AlIr3U2 (R-3m, no. 166) | r2SCAN | calculated density: 17.11 g/cm³ | formation energy with respect to competing phases: 21 meV atom⁻¹ | cohesive energy of the solid: 6.81 eV atom⁻¹ | density of states at the Fermi level: 0.94 per eV per atom
spinel Al2CdO4, (110) surface plane | r2SCAN | surface energy γ: 1.62 J/m²
Nb15YB16 (Cmm2, no. 35) | r2SCAN | ΔHf: -0.78 eV atom⁻¹
ReSr2LiN4 (P2_1/m, no. 11) | r2SCAN | calculated density: 5.92 g/cm³ | formation energy with respect to competing phases: -156 meV atom⁻¹ | cohesive energy of the solid: 5.01 eV atom⁻¹
Cd4ZnSe5 (I-4m2) | r²SCAN+rVV10 | ΔHf: -0.74 eV atom⁻¹
RhNiAs (P4/nmm, no. 129) | r2SCAN | calculated density: 9.98 g/cm³ | formation energy with respect to competing phases: -40 meV atom⁻¹ | density of states at the Fermi level: 0.14 per eV per atom; vs measured: density 10.09 g/cm³ (zaccariniite)
AlSc3Si2 (Immm, no. 71) | r²SCAN+rVV10 | volume: 18.6 Å³ per atom
V3IrO9 (C2/c, no. 15) | r2SCAN | B0: 47 GPa
HfMgN2 (I4_1/amd, no. 141) | QSGW with the vertex | quasiparticle band gap from QSGW including vertex corrections: 2.42 eV | minimum direct band gap from QSGW with vertex corrections: 2.42 eV
SnTlRh3S2 (R-3m, no. 166), (0001) surface plane | r²SCAN+rVV10 (remark: may be polar) | surface energy γ: 0.92 J/m²
orthorhombic GaAgS2 | HSE06 | computed minimum vertical gap between the valence and conduction bands: 2.38 eV | computed SOC-corrected band gap: 2.37 eV; vs measured: GaAgS2 (Pna21): band gap 2.7 eV (nanostructure, 295 K, optical absorption)
In2NiY (Cmcm, no. 63), (130) surface plane, no spin | r2SCAN | work function φ: 3.78 eV
Zr7GeP16O56 (P-1, no. 2) | PBE0 | magnetic moment per atom: 0.00 μ_B/atom
ZnCd2O3 (Imm2, no. 44), (100) surface plane | r2SCAN | ionisation energy: 5.75 eV
B-Gd2O3 | r²SCAN+rVV10 (remark: the magnetic order is undecided) | largest site-resolved magnetic moment: 6.85 μ_B | magnetisation μ0M: 0.00 T | energy by which FM order is favored over the best competing order: -4 meV per magnetic atom
Fe3MnNb2 (P6_3/mmc, no. 194), double counting: fixed, kelvin: 600 | r²SCAN+DMFT at 600 K with a fixed double counting | magnetic-ion share of the DMFT DOS at the gap edge where that share is smaller (0 if gapless or if a wide band sets the gap): 0.00 %
MgRbBO3 (P2_13, no. 198) | HSE06 | computed minimum vertical gap between the valence and conduction bands: 6.34 eV | computed SOC-corrected band gap: 6.19 eV
Al16HgBa7O32 (P1, no. 1) | r2SCAN | computed minimum vertical gap between the valence and conduction bands: 2.91 eV
TiO5S (Pnma, no. 62) | HSE06 | ΔHf: -2.15 eV atom⁻¹; vs measured: TiO5S (phase not stated): formation enthalpy -1637 kJ/mol, or -2.4238 eV/atom (298 K)
anti-Th3P4-type Gd4Sb3 | r²SCAN+rVV10 | calculated density: 8.30 g/cm³ | formation energy with respect to competing phases: -31 meV atom⁻¹ | cohesive energy of the solid: 4.90 eV atom⁻¹ | density of states at the Fermi level: 0.15 per eV per atom
Li2RbPSe4 (I-42m, no. 121) | r²SCAN+rVV10 | ΔHf: -0.95 eV atom⁻¹
Gd4CaO7 (P-1, no. 2) | r2SCAN (remark: the magnetic order is undecided) | largest site-resolved magnetic moment: 6.86 μ_B | magnetisation μ0M: 0.23 T | energy by which FM order is favored over the best competing order: -4 meV per magnetic atom
ZnCu2SiSeS3 (Cm, no. 8) | r2SCAN | energy cost of the most favourable interchange of two atoms of different species: 0.22 eV
HgK (P-1, no. 2) | r2SCAN | B0: 11 GPa
TiLu2O5 (Cmcm, no. 63) | TASK | computed direct–fundamental bandgap difference (TASK): 0.11 eV
Bi3YO6 (Ia-3, no. 206) | r2SCAN | magnetic moment per atom: 0.00 μ_B/atom
W2HfO8 (C2/c, no. 15), gap: HSE06, wavelength: 589, thickness: 500 | r²SCAN with independent particles and HSE06's gap | polarization anisotropy of the absorption onset: 0.17 eV | α(589 nm): 0.00 per μm | photovoltaic efficiency limit for an absorber thickness of 500 nm: 0.0 % | ε∞ (IPA): 4.29 | Abbe number Vd: 33.7
MgAl2Se4 (R-3m), Se vacancy | the study of a defect in DD-RSH-CAM (with r²SCAN+rVV10's lattice and size correction) | depth of the deepest anion vacancy level from the nearest band edge (DD-RSH-CAM): 1.15 eV | DD-RSH-CAM donor transition level below the conduction band minimum: 1.59 eV
W2TmRbO8 (C2/c, no. 15) | HSE06 | volume: 13.2 Å³ per atom
PaB12 (Fm-3m, no. 225) | r2SCAN | ΔHf: -0.30 eV atom⁻¹
Cu2RhSr2 (Immm, no. 71) | r2SCAN | B0: 55 GPa
BeZnGe2N4 (Pc, no. 7) | G0W0 with spin-orbit coupling | computed E_gap: 4.31 eV